Computed values

formula & symmetry & system & method & mean atomic volume [Å3/atom] & experiment \\
\hline
MgAlSiN3 & P21 & - & HSE06 hybrid DFT & 10.5 & - \\
ScW & P4/nmm & - & DFT (PBEsol) & 19.2 & - \\
CHfInTa & P-3m1 & - & DFT-LDA & 15.9 & - \\
AsCa2Mg2P2SbSr2 & Cm & - & r²SCAN+D3(BJ) & 26.2 & - \\
Hg4Pb3S4Sn & P3m1 & - & SCAN+rVV10 & 27.2 & - \\
CdPbSe8Zn6 & P-42m & - & PET-OMat-S (machine-learned potential) & 26.3 & - \\
CuPt-ordered AlInP2 & R3m & - & DFT (PBEsol) & 22.8 & - \\
Mg4La2ZnHg3 & Amm2 & - & PET-OMat-S (machine-learned potential) & 25.1 & - \\
Mg4SSe3 & Pm-3m & +0.8% uniaxial strain along [110] & BLYP & 21.4 & - \\
ZnCo2Ga & Fm-3m & - & HSE06 hybrid DFT & 11.4 & - \\
N2SSnY4 & P-6m2 & - & DFT (PBEsol) & 18.8 & - \\
NbO6Rb2Ta & Imm2 & - & DFT (PBEsol) & 13.3 & - \\
MgSnO3 & Cmcm & - & HSE06 hybrid DFT & 10.8 & - \\
Al2As3In3P2 & R3m & - & GFN1-xTB (tight binding) & 24.7 & - \\
AlB2-type scandium diboride & P6/mmm & +0.8% biaxial strain parallel to (0001) & HSE06 hybrid DFT & 10.1 & unstrained ScB2 (P6/mmm): volume = 10.08 Å³/atom (diffraction) \\
Hf4S6Se4Ti & P3m1 & -1% uniaxial strain parallel to [1-100] & HSE06+D3(BJ) & 21.4 & - \\
CaCoCuLa & C2 & - & PET-OMat-S (machine-learned potential) & 22.8 & - \\
bismuth orthoarsenate (BiAsO4) & I41/a & - & DFT (PBEsol) & 12.7 & volume = 12.58 Å³/atom (diffraction) \\
OsGaOCl4 & C2/m & - & r²SCAN+rVV10 & 20.3 & - \\
C3Hf2Ti2 & I4/mmm & - & r²SCAN+SOC & 13.0 & - \\
BiLaY & P4/nmm & - & r²SCAN+SOC & 32.7 & - \\
AsBInP & P3m1 & - & r2SCAN meta-GGA & 19.4 & - \\
GaMn2Ti & Fm-3m & -2.4% biaxial strain parallel to (001) & DFT (PBEsol) & 12.3 & - \\
AlBCr2 & P63/mmc & -1.6% uniaxial strain parallel to [11-20] & DFT (PBEsol) & 11.0 & - \\
bismuth oxyselenide (Bi2O2Se) & I4/mmm & +1% uniaxial strain parallel to [001] & r2SCAN meta-GGA & 18.7 & unstrained Bi2O2Se (I4/mmm): volume = 18.49 Å³/atom (diffraction) \\
EuPdZnAl2 & Fmm2 & - & HSE06 hybrid DFT & 20.3 & - \\
Cd3Hg2S6Zn & P3m1 & - & HISS+SOC & 24.2 & - \\
B2 RuZr & Pm-3m & - & HSEsol & 16.8 & volume = 17.16 Å³/atom (diffraction) \\
Cd4HgSSe4 & R3m & - & r2SCAN meta-GGA & 28.3 & - \\
InPd2Pt & P4/mmm & - & vdW-DF3-opt2 & 16.1 & - \\
GaNi2Zn & P4/mmm & - & r2SCAN meta-GGA & 11.7 & - \\
CdHgSe2 & Cm & +1.5% biaxial strain in the (001) plane & r2SCAN meta-GGA & 29.5 & - \\